We ran HSE06 on Cs<sub>2</sub>K<sub>2</sub>Mg<sub>4</sub>SbAs<sub>3</sub> [I4mm, tetragonal] and found that its volume per atom is 31 A^3/atom.

We ran PET-MAD-S 1.6 (machine-learned potential) on CaZn<sub>2</sub>Si [R-3m, rhombohedral] and found that its volume per atom is 20 A^3/atom.

When tetragonal barium plumbate (under biaxial strain of -2% in the (100) plane) is calculated with r²SCAN, the volume per atom is 15 A^3/atom. Measurements on unstrained BaPbO3 (C2/m) find a volume of 15.47 Å³/atom (diffraction).

We ran LDA on GaIn4P2As3 [Imm2] and found that its volume per atom is 25 A^3/atom.

We ran PBEsol on Rb<sub>2</sub>AcYTe<sub>2</sub>S<sub>2</sub> [P2/m, monoclinic] and found that its volume per atom is 35 A^3/atom.

We ran r²SCAN on Sc<sub>3</sub>GeSe<sub>2</sub> [Immm, orthorhombic] (ε_[100] = -1.5%, uniaxial) and found that its volume per atom is 20 A^3/atom.

We ran LDA on boron monosulfide [P-3m1, trigonal] and found that its volume per atom is 13 A^3/atom.

We ran r²SCAN+SOC on Sc<sub>2</sub>Zn<sub>4</sub>AlGa<sub>3</sub> [C222, orthorhombic] and found that its volume per atom is 17 A^3/atom.